{"compound": "CoZr2", "space_group": "I4/mmm, tetragonal", "method": "DFT (r2SCAN)", "remark": "without LO-TO splitting", "highest Γ-point phonon frequency [cm^-1]": 228}
{"compound": "Ba2TcH7", "space_group": "Cm", "system": "+2.25% shear strain between [001] and [010]", "method": "PET-OMat-S+D3(BJ) (machine-learned potential)", "remark": "without LO-TO splitting", "highest Γ-point phonon frequency [cm^-1]": 1921}
{"compound": "Bi2SnZn", "space_group": "I-42d, tetragonal", "system": "+1.5% uniaxial strain parallel to [001]", "method": "DFT-PBEsol", "remark": "without LO-TO splitting", "highest Γ-point phonon frequency [cm^-1]": 171}
{"compound": "MgPt5", "space_group": "Cmmm", "system": "+1.5% uniaxial strain along [100], other dimensions held", "method": "EAM (force field)", "remark": "without LO-TO splitting", "highest Γ-point phonon frequency [cm^-1]": 360}
{"compound": "Ge2SnS3Se3", "space_group": "P3m1, trigonal", "method": "rVV10", "remark": "without LO-TO splitting", "highest Γ-point phonon frequency [cm^-1]": 333}
{"compound": "Al2Cd2S2Se3", "space_group": "P-3m1, trigonal", "method": "PET-MAD-S 1.6+D3(BJ) (machine-learned potential)", "remark": "without LO-TO splitting", "highest Γ-point phonon frequency [cm^-1]": 563}
{"compound": "Hg4Zn2Se5Te", "space_group": "P3m1, trigonal", "system": "+1% equibiaxial strain in (10-10)", "method": "Stillinger-Weber (force field)", "remark": "without LO-TO splitting", "highest Γ-point phonon frequency [cm^-1]": 308}
{"compound": "ilmenite-type LN", "space_group": "R-3, rhombohedral", "system": "(11-20) biaxial strain, ε_∥ = +2%, ε_⊥ = 0", "expt.": "unstrained LiNbO3 (R-3): highest zone-centre phonon = 738 cm⁻¹ (powder, Raman scattering)", "method": "DFT-PBEsol", "remark": "without LO-TO splitting", "highest Γ-point phonon frequency [cm^-1]": 765}